H4FeO2Br2 (C2/m), Fe-site Cr (Cr(Fe)), 1 in 5 by r²SCAN → largest spin moment on one atom 3.513 μB
Ag2CdGeS4 (Pmn2_1), S-site Se (Se(S)) (site 2 of 3), 1 in 16 by r²SCAN → substitution energy 0.2 eV
zircon-type LaVO4 by MACE-MPA-0 (machine-learned potential) → volume 16 Å³ per atom [experiment: LaVO4 (P21/c): volume 13.91 Å³/atom (diffraction)]
Ba2GeTe5 (Cm), neutral interstitial Te (Te(i)), 32-atom cell, from the pure elements by BEEF-vdW (remark: doubtful: it includes the strain energy of another functional's geometry) → defect formation energy 0.5 eV
platinum rhodium sulfide PtRh2S4 (I4_1/amd), S-site Sb (Sb(S)), 1 in 16 by r2SCAN+SOC → density of states within about 0.4 eV of the Fermi level 0.482 states/eV per atom
Ag2Al intermetallic (Cm), (010) surface, 7.3 Å film by PET-MAD-S 1.6 (machine-learned potential) → surface energy 1.1 J/m²
platinum telluride Pt3Te2 (R32), (10-11) surface, 14.1 Å film by PBEsol → work function 4.5 eV
ScMn2C2 (Fddd) by PBEsol → density of states within about 0.4 eV of the Fermi level 0.700 states/eV per atom
Y3Sb2Te, thin film exposing the (10-10) face, about 11 Å thick ({211} on the underlying cubic axes), with Lu for the outermost Y by HSE06 → density of states within about 0.2 eV of the Fermi level 0.500 states/eV per atom
TiMo3S2Se6 (P3m1), neutral vacant S site (Va(S)) (site 1 of 2), 48-atom cell, from the pure elements by rVV10 → defect formation energy 3.4 eV
EuGaGe (P63/mmc), neutral Eu vacancy (site 1 of 2), 36-atom cell by PBEsol → mean outward shift of the defect site's first shell of neighbours -0.009 Å, largest shift of a host atom 0.038 Å
LaGaSbBi (P21), P substituting for Bi, 1 in 8 by PET-OMat-S (machine-learned potential) → substitution energy 0.1 eV
hexagonal InGaO3, Ga-site Mo (Mo(Ga)), 1 in 6 by PBEsol (remark: doubtful: the moment doesn't fit the electron count, so bands are partly filled on this k-mesh) → computed widest gap near the Fermi level 1.531 eV, computed gap between filled and empty levels 0.000 eV [experiment: undoped InGaO3 (β-Ga2O3 type, C2/m): band gap 3.3 eV (approximate)]
scandium nickel selenide Sc2Ni2Se7 (Fd-3m) by mBEEF → density of states within about 0.4 eV of the Fermi level 0.360 states/eV per atom
strontium magnesium zinc fluoride SrMgZn2F8 (Cmmm) by PET-MAD-S 1.6 (machine-learned potential) → lowest optical phonon at the zone centre (negative if imaginary) -45.81 cm⁻¹
(001)-oriented LiPoO2Br surface (P2_1/m), 14.3 Å film by HSE06 → computed band gap 2.8 eV